Fe2(HPO3)F2 [Pnma, orthorhombic]
functional: r2SCAN+U
rigidity modulus: 36.1 GPa
tensile modulus: 93.7 GPa
lateral contraction ratio ν: 0.30
density ρ: 3.76 g cm⁻³
modulus of hydrostatic compression: 74.5 GPa
universal anisotropy: 0.42

BaPdPtZn [R3m, rhombohedral]
functional: DFT (r2SCAN)
rigidity modulus: 25.6 GPa
tensile modulus: 67.0 GPa
lateral contraction ratio ν: 0.31
density ρ: 8.91 g cm⁻³
modulus of hydrostatic compression: 57.7 GPa
universal anisotropy: 1.4

Sr8ZnIn2 [C2/m, monoclinic]
functional: DFT (r2SCAN)
rigidity modulus: 11.9 GPa
tensile modulus: 29.4 GPa
lateral contraction ratio ν: 0.24
density ρ: 3.69 g cm⁻³
modulus of hydrostatic compression: 18.0 GPa
universal anisotropy: 0.73

calcite-type FeBO3
functional: r2SCAN+U
rigidity modulus: 104 GPa
tensile modulus: 264 GPa
lateral contraction ratio ν: 0.28
density ρ: 4.23 g cm⁻³
modulus of hydrostatic compression: 189 GPa
universal anisotropy: 0.53
expt.: shear modulus = 115.1 GPa (trigonal, 298 K, Hill average of single-crystal stiffnesses, Brillouin scattering), Poisson's ratio = 0.28 (trigonal, 298 K, Hill average from measured single-crystal stiffnesses, Brillouin scattering), density = 4.28 g/cm³ (trigonal, 298 K, X-ray density), bulk modulus = 200.1 GPa (rhombohedral calcite-type, low-pressure high-spin, single crystal, 298 K, single-crystal XRD)